DFT results

BaLu₂Te₄ (Pnma); G0W0 with the Wannier-Mott model (from r2SCAN) (remark: with the binding by the Wannier-Mott model); calculated optical band gap (G0W0-BSE) 1.75 eV; lowest zero-momentum exciton energy EX (G0W0/BSE) 1.75 eV
monticellite (CaMgSiO4) (Pnma), As on Si's site; the study of a defect in HSE06 (with r2SCAN's lattice and size correction); HSE06 donor charge transition level below the conduction band minimum 2.17 eV; HSE06 acceptor ionisation energy of the defect, measured from the top of the valence band 4.37 eV; deepest defect transition level measured from the nearer of the VBM and CBM (HSE06) 2.17 eV
CaCu4P2 (P42/mnm); r²SCAN; calculated electronic band gap 0.00 eV
G-La2Si2O7 (P21/c); r2SCAN+rVV10; bulk modulus K 90 GPa
YAl₃C₃ (P6₃/mmc); r²SCAN; D_calc 3.91 g/cc; energy relative to competing phases -79 meV/atom; cohesive energy of the solid 5.82 eV/atom
cubic double perovskite Sr₂AlTaO₆; HSE06; atomic volume 11.8 Å^3/atom
Rb2AgTaS4 (Fddd); r2SCAN+rVV10; formation enthalpy -1.21 eV/atom
ordered Mg₀.₅Cd₀.₂₅Zn₀.₂₅O (102) surface (I4̄2m); r²SCAN; E_surf 1.25 J/m²
layered perovskite Ca₃Ti₂O₇, gap: HSE06; the Bethe-Salpeter equation (on r2SCAN's bands, from HSE06's gap); first bright exciton energy (based on the HSE06 gap) 3.68 eV
Ruddlesden–Popper Sr₃Ti₂O₇ (I4/mmm); r²SCAN; atomic volume 12.9 Å^3/atom [expt.: volume 12.92 Å³/atom (diffraction)]
CaMg₄Zn (P6₃/mmc); r²SCAN; mean energy for a set of vacant lattice sites 0.98 eV
monoclinic GeP (201̄) surface; r2SCAN+D4; ionization energy 5.39 eV